Task: estimate the WC result for the point defect Pb_In in niobium indium gallium boride Nb4InGaB2 in P-6m2 (1 of 4 replaced) (remark: doubtful: it includes the strain energy of another functional's geometry).
Answer: substitution energy E_sub 0.25 eV

Task: estimate the DFT-PBEsol result for a neutral P-on-As antisite (site 1 of 5) in InGa6P2As5 in Imm2 (28-atom cell, from the pure elements).
Answer: defect formation enthalpy ΔH_f -0.14 eV

Task: estimate the PET-OMat-S (machine-learned potential) result for the neutral point defect V_Si (site 1 of 7) in Ge2Si7C in R3m (30-atom supercell, elemental reference states).
Answer: defect formation enthalpy ΔH_f 2.20 eV

Task: estimate the mBEEF result for the Pb3SeTe2 (010) surface in C2/c (film thickness 20.2 Å).
Answer: VBM depth below vacuum 4.87 eV

Q: What does SevenNet-l3i5 (machine-learned potential) give for the neutral point defect Si_Mn (site 1 of 3) in manganese cobalt silicide Mn5Co6Si in Immm (24-atom supercell, elemental reference states)?
A: The defect formation enthalpy ΔH_f is -0.98 eV.

Q: What does rigid-ion Morse (force field) give for the (11-20) facet of magnesium nickel oxide Mg2NiO3 in P-3m1 (film thickness 6.0 Å)?
A: The surface energy is 2.02 J m-2.

Task: estimate the DFT-HSE06 result for the (010) surface of Ag4CuIn in Amm2 (4.4 Å film) (remark: doubtful: it includes the strain energy of another functional's geometry).
Answer: surface energy 0.88 J m-2

Task: estimate the DFT (LDA) result for the (10-10) facet of Pt-Au-Sn compound Pt2AuSn6 in P-31m (film thickness 11.5 Å) (remark: doubtful: it includes the strain energy of another functional's geometry).
Answer: surface energy 1.10 J m-2

Q: What does DFT-r2SCAN give for the point defect Mn_Pt in Pt-In compound Pt3In7 in Im-3m (1 of 12 replaced)?
A: The N(E) within ~0.4 eV of E_F is 0.270 states/eV per atom, the spin polarization P close to the Fermi level is -15.45 % and the largest atomic spin magnetic moment is 3.814 Bohr magnetons.

Q: What does DFT-PBEsol give for the thallium copper tin selenide Tl2Cu2SnSe4 in Fmm2?
A: The G_H is 16.27 GPa, the VRH Young's modulus is 42.64 GPa, the ν_H is 0.310, the isotropic aggregate V_P is 2.798 km s⁻¹, the polycrystalline shear wave velocity is 1.467 km s⁻¹ and the θ_D from the mean sound velocity is 170.1 K.

Experimentally, ZnO (P63mc) has a volume of 11.90 Å³/atom (293 K, diffraction).
Q: What does SevenNet-0 (machine-learned potential) give for ZnO in I4/m?
A: The mean atomic volume is 14.8 Å³/atom.

Q: What does DFT (LDA) give for a neutral Li interstitial in Sn2Ge3 in C2/m (30-atom cell)?
A: The N(E) within ~0.4 eV of E_F is 0.222 states/eV per atom.

Q: What does WC give for the (11-20) facet of Sr-Cu-Ga compound Sr2CuGa in R3m (film thickness 8.7 Å)?
A: The N(E) within ~0.2 eV of E_F is 0.711 states/eV per atom.

Task: estimate the PET-MAD-S 1.6 (machine-learned potential) result for Rb2InBiBr6 in R3.
Answer: G_H 5.66 GPa, VRH Young's modulus 14.97 GPa, elastic tensor component C11 23.11 GPa, elastic tensor component C12 13.18 GPa, elastic tensor component C13 10.42 GPa and elastic tensor component C33 15.82 GPa

Task: estimate the DFT-r2SCAN result for As substituting for S (site 4 of 6) in CdS in Cm (1 in 24).
Answer: lattice parameter along the a axis 7.196 Å, b-axis lattice constant 4.155 Å, c 20.62 Å, ⟨d⟩ from the doped site to its 4 NNs 2.603 Å and volume change per atom 0.511 %

Task: estimate the DFT (LDA) result for InLiSi2O6 in C2/c (remark: doubtful: it includes the strain energy of another functional's geometry).
Answer: E_form -2.77 eV/atom